Computed values

Within optB88-vdW, monoclinic RbLiZnS2 (C2/c) is found to have a ΔHf of -1.28 eV atom⁻¹.
Within r2SCAN, tetragonal NaLiGa2S4 (I-4) is found to have a ΔHf of -1.16 eV atom⁻¹.
Within HSE06, MgTaCo2 (P4/mmm) (remark: doubtful) is found to have a ΔHf of -0.18 eV atom⁻¹.
Within RPA@r2SCAN, MoSi2C3 (Imm2) is found to have a ΔHf of 0.26 eV atom⁻¹.
Within PBEsol, Zr4RuRh (P4/mmm) is found to have a ΔHf of -0.49 eV atom⁻¹.
Within AM05, orthorhombic TaRuAgCu (Pmmm) is found to have a ΔHf of 0.12 eV atom⁻¹.
Within PET-OMat-S+D3(BJ) (machine-learned potential), tetragonal In2CS (I-42d) is found to have a ΔHf of 0.11 eV atom⁻¹.
Within HSE06, Ca6SeS5 (C2/m) is found to have a ΔHf of -2.31 eV atom⁻¹.
Within HSE06, tetragonal Mg3Cu2Pb (P4/mmm) is found to have a ΔHf of -0.07 eV atom⁻¹.
Within PET-OMat-S (machine-learned potential), tetragonal LaLu2Ga2 (I4/mmm) is found to have a ΔHf of -0.43 eV atom⁻¹.
cubic LuCu4Au (F-43m) was studied in r2SCAN, where its ΔHf equals -0.36 eV atom⁻¹.
hexagonal BaPd2Al (P6_3/mmc) was studied in r2SCAN, where its ΔHf equals -0.75 eV atom⁻¹.
Within r2SCAN, tetragonal BeMgCd2Te4 (P-42m) is found to have a ΔHf of -0.63 eV atom⁻¹.
Within GAM, HfReSn2S8 (C2/m) is found to have a ΔHf of -0.31 eV atom⁻¹.
Within rVV10, orthorhombic Zr2Br5Cl (Amm2) is found to have a ΔHf of -1.71 eV atom⁻¹.
tetragonal Hg2SnGeSb4 (I-4) was studied in HSE06, where its ΔHf equals 0.01 eV atom⁻¹.
Li2SnSTe2 (P3m1) was studied in PBEsol, where its ΔHf equals -0.58 eV atom⁻¹.
In2AlGaN3As (Pm) was studied in HSE06, where its ΔHf equals -0.18 eV atom⁻¹.
Within PBEsol, cubic In4P3Bi (P-43m) is found to have a ΔHf of -0.07 eV atom⁻¹.
cubic Mg2Rh6C (Fm-3m) was studied in PBEsol, where its ΔHf equals -0.27 eV atom⁻¹.
Within PBEsol+D3, Ba2Sr2Bi2O (I4/mmm) is found to have a ΔHf of -1.57 eV atom⁻¹.
rhombohedral potassium azide (KN3) (R-3m) was studied in PBEsol, where its ΔHf equals -0.24 eV atom⁻¹. In the lab, KN3 (I4/mcm) shows a formation enthalpy of 1.381 kJ/mol (thermochemical measurement).
Within r2SCAN+rVV10, tetragonal Fr5CuO2Po (P4/mmm) is found to have a ΔHf of -1.12 eV atom⁻¹.
monoclinic In2Ga2AsP3 (C2) was studied in r2SCAN+D3(BJ), where its ΔHf equals -0.42 eV atom⁻¹.